Computed values

compound	space group	case	functional	remark	result	measured
BiCl$_6$CsCu$_2$	R-3	uniaxial [0001] strain of -1%	r²SCAN	-	cell parameter a 6.901 Å; lattice constant c 24.15 Å; density 3.409 g/cm³; avg. NN distance r$_{NN}$ 2.397 Å; shortest bond length from Cu to its first coordination sphere 2.220 Å; maximum distance from Cu to its first-shell neighbors 2.220 Å	-
Al$_2$AsP	P3m1	uniaxial [0001] strain of +3%	r²SCAN	-	cell parameter a 3.912 Å; lattice constant c 6.660 Å; density 3.008 g/cm³; avg. NN distance r$_{NN}$ 2.415 Å; shortest bond length from P to its first coordination sphere 2.400 Å; maximum distance from P to its first-shell neighbors 2.421 Å	-
Br$_6$Cu$_2$Mo	R-3	under biaxial strain of +2.4% in the (0001) plane	r²SCAN+D3(BJ)	-	cell parameter a 6.725 Å; lattice constant c 18.33 Å; density 4.874 g/cm³; avg. NN distance r$_{NN}$ 2.381 Å; shortest bond length from Mo to its first coordination sphere 2.576 Å; maximum distance from Mo to its first-shell neighbors 2.576 Å	-
Ag$_3$Ca$_2$Sc	P4/mmm	-	r²SCAN	-	cell parameter a 3.567 Å; lattice constant c 10.89 Å; density 5.375 g/cm³; avg. NN distance r$_{NN}$ 3.052 Å; average distance from Ca to its 14 nearest neighbors 3.374 Å	-
Ag$_2$CdSeSiTe$_3$	Cm	under biaxial strain of -3.6% in the (100) plane	HSE	-	cell parameter a 8.790 Å; b lattice parameter 8.501 Å; lattice constant c 7.333 Å; density 5.866 g/cm³; avg. NN distance r$_{NN}$ 2.513 Å; shortest bond length from Si to its first coordination sphere 2.277 Å	-
CaGeSe$_2$	Pm	-	GGA-PBEsol	-	cell parameter a 4.128 Å; b lattice parameter 4.034 Å; lattice constant c 5.798 Å; density 4.655 g/cm³; avg. NN distance r$_{NN}$ 2.701 Å; β angle of the conventional unit cell 90.71 deg	-
BaCa4Cd	P4/mmm	-	r²SCAN	-	cell parameter a 3.988 Å; lattice constant c 15.52 Å; density 2.758 g/cm³; avg. NN distance r$_{NN}$ 3.647 Å; shortest bond length from Cd to its first coordination sphere 3.337 Å; maximum distance from Cd to its first-shell neighbors 3.337 Å	-
AgLiO$_4$Sr$_2$	P4/mmm	-	HSE	-	cell parameter a 5.700 Å; lattice constant c 3.400 Å; density 5.321 g/cm³; avg. NN distance r$_{NN}$ 2.158 Å; shortest bond length from Li to its first coordination sphere 2.040 Å; maximum distance from Li to its first-shell neighbors 2.040 Å	-
Na2PbGeSe4	Cm	+0.75% biaxial strain in the (010) plane	HSE	-	cell parameter a 7.661 Å; b lattice parameter 10.26 Å; lattice constant c 6.311 Å; density 5.169 g/cm³; avg. NN distance r$_{NN}$ 2.587 Å; shortest bond length from Ge to its first coordination sphere 2.354 Å	-
Ni2PtAg3Bi6	R-3	+1% biaxial strain in the (0001) plane	r²SCAN	-	cell parameter a 7.617 Å; lattice constant c 16.82 Å; density 11.14 g/cm³; avg. NN distance r$_{NN}$ 2.768 Å; shortest bond length from Pt to its first coordination sphere 2.829 Å; maximum distance from Pt to its first-shell neighbors 2.860 Å	-
B$_2$Ba$_2$CdO$_6$	C2/m	uniaxial [010] strain of +2%	r²SCAN	-	cell parameter a 9.631 Å; b lattice parameter 5.482 Å; lattice constant c 6.508 Å; density 5.555 g/cm³; avg. NN distance r$_{NN}$ 1.714 Å; shortest bond length from Ba to its first coordination sphere 2.745 Å	B2Ba2CdO6 (C2/m): a = 9.63 Å (on the paper's own axes)
AgPS	Pnma	-	HSE	-	cell parameter a 12.02 Å; b lattice parameter 3.546 Å; lattice constant c 5.917 Å; density 4.501 g/cm³; avg. NN distance r$_{NN}$ 2.192 Å; shortest bond length from Ag to its first coordination sphere 2.444 Å	-
BaLa$_2$Mg$_3$	P4/mmm	uniaxial [110] strain of -4.5%	r²SCAN	-	cell parameter a 3.954 Å; lattice constant c 12.97 Å; density 3.998 g/cm³; avg. NN distance r$_{NN}$ 3.446 Å; shortest bond length from Mg to its first coordination sphere 3.373 Å; maximum distance from Mg to its first-shell neighbors 3.983 Å	-
BrFOSn$_2$	Cmme	-	r²SCAN	-	cell parameter a 5.683 Å; b lattice parameter 12.61 Å; lattice constant c 5.717 Å; density 5.712 g/cm³; avg. NN distance r$_{NN}$ 2.487 Å; average distance from Br to its 6 nearest neighbors 3.346 Å	-
NaO3	P21	-	r²SCAN	-	cell parameter a 4.346 Å; lattice constant c 6.130 Å; density 2.271 g/cm³; avg. NN distance r$_{NN}$ 1.598 Å; β angle of the conventional unit cell 107.7 deg	-
KLi$_2$RbS$_2$	P4mm	-	r²SCAN	-	cell parameter a 4.357 Å; lattice constant c 7.145 Å; density 2.480 g/cm³; avg. NN distance r$_{NN}$ 2.769 Å	-
AuHfPt$_2$	I4/mmm	-	r²SCAN	-	cell parameter a 4.066 Å; lattice constant c 8.057 Å; density 19.08 g/cm³; avg. NN distance r$_{NN}$ 2.862 Å; shortest bond length from Au to its first coordination sphere 2.862 Å; maximum distance from Au to its first-shell neighbors 2.875 Å	-
CaTi2O4-type Al$_2$MgO$_4$	-	-	r²SCAN	-	cell parameter a 2.775 Å; b lattice parameter 9.170 Å; lattice constant c 9.372 Å; density 3.962 g/cm³; avg. NN distance r$_{NN}$ 1.899 Å; shortest bond length from O to its first coordination sphere 1.836 Å	a = 2.79, b = 9.213, c = 9.397 Å (single crystal, single-crystal X-ray diffraction, on the paper's own axes); Al2MgO4 (spinel, Fd-3m): density = 3.6 g/cm³ (298 K)
V3Mo2	R-3m	-0.75% uniaxial strain along [0001]	r²SCAN	-	cell parameter a 4.252 Å; lattice constant c 13.50 Å; density 8.123 g/cm³; avg. NN distance r$_{NN}$ 2.600 Å; shortest bond length from Mo to its first coordination sphere 2.594 Å; maximum distance from Mo to its first-shell neighbors 2.690 Å	-
I$_4$LiSc	P2/m	-	HSE06+D3	-	cell parameter a 7.233 Å; b lattice parameter 4.164 Å; lattice constant c 7.405 Å; density 4.366 g/cm³; avg. NN distance r$_{NN}$ 2.878 Å; β angle of the conventional unit cell 107.4 deg	-
Ag$_3$Sc$_2$	I4/mmm	-	r²SCAN	-	cell parameter a 3.504 Å; lattice constant c 15.60 Å; density 7.168 g/cm³; avg. NN distance r$_{NN}$ 2.911 Å	-
Co$_2$Rh$_3$	I4/mmm	-	GGA-PBEsol	-	cell parameter a 2.625 Å; lattice constant c 17.91 Å; density 11.47 g/cm³; avg. NN distance r$_{NN}$ 2.548 Å; average distance from Rh to its 12 nearest neighbors 2.607 Å	-
La2MgZnN	P4/mmm	-	GGA-PBEsol	-	cell parameter a 5.097 Å; lattice constant c 4.217 Å; density 5.783 g/cm³; avg. NN distance r$_{NN}$ 2.524 Å; shortest bond length from Mg to its first coordination sphere 2.109 Å; maximum distance from Mg to its first-shell neighbors 2.109 Å	-
Ta2Se3	P21/m	+1.2% biaxial strain in the (100) plane	r²SCAN	-	cell parameter a 6.590 Å; b lattice parameter 3.466 Å; lattice constant c 9.381 Å; density 9.610 g/cm³; avg. NN distance r$_{NN}$ 2.577 Å; shortest bond length from Ta to its first coordination sphere 2.514 Å	Ta2Se3 (P21/m): a = 6.495, b = 3.408, c = 9.206 Å (cell quoted from ICSD 42982, on the paper's own axes); unstrained Ta2Se3 (Mo2S3 type, P21/m): density = 10.04 g/cm³ (X-ray density, X-ray diffraction)
Hg$_2$SSe$_4$TeZn$_4$	Cm	-	r²SCAN	-	cell parameter a 15.47 Å; b lattice parameter 4.111 Å; lattice constant c 9.910 Å; density 6.250 g/cm³; avg. NN distance r$_{NN}$ 2.481 Å; β angle of the conventional unit cell 106.3 deg	-
AlCuSTe	Cc	-	r²SCAN	-	cell parameter a 8.002 Å; b lattice parameter 8.001 Å; lattice constant c 6.829 Å; density 4.624 g/cm³; avg. NN distance r$_{NN}$ 2.371 Å; β angle of the conventional unit cell 124.7 deg	-
BrIOSr$_2$	C2/m	-	r²SCAN	-	cell parameter a 15.83 Å; b lattice parameter 4.410 Å; lattice constant c 9.655 Å; density 3.972 g/cm³; avg. NN distance r$_{NN}$ 2.662 Å; β angle of the conventional unit cell 98.92 deg	-
hcp Ru	P63/mmc	+3% uniaxial strain along [11-20]	r²SCAN	-	cell parameter a 2.708 Å; lattice constant c 4.240 Å; density 12.25 g/cm³; avg. NN distance r$_{NN}$ 2.633 Å; shortest bond length from Ru to its first coordination sphere 2.633 Å; maximum distance from Ru to its first-shell neighbors 2.782 Å	unstrained Ru (hcp (A3), P63/mmc): a = 2.705, c = 4.281 Å (293 K); unstrained Ru (hcp, P63/mmc): density = 12.36 g/cm³ (293 K, X-ray diffraction)
ZrWSn2S8	C2/m	-	r²SCAN	-	cell parameter a 12.68 Å; b lattice parameter 7.442 Å; lattice constant c 7.159 Å; density 4.512 g/cm³; avg. NN distance r$_{NN}$ 2.482 Å; β angle of the conventional unit cell 123.1 deg	-
Au$_5$Ta	C2/m	under biaxial strain of -1.5% in the (001) plane	r²SCAN	-	cell parameter a 12.12 Å; b lattice parameter 2.832 Å; lattice constant c 6.350 Å; density 18.40 g/cm³; avg. NN distance r$_{NN}$ 2.820 Å; shortest bond length from Ta to its first coordination sphere 2.809 Å	-
Sn$_2$Ta	I4/mcm	-	r²SCAN	-	cell parameter a 6.944 Å; lattice constant c 5.546 Å; density 10.39 g/cm³; avg. NN distance r$_{NN}$ 2.896 Å	-
CaO$_6$Ta$_2$	C2/m	-	GGA-PBEsol	doubtful	cell parameter a 9.962 Å	-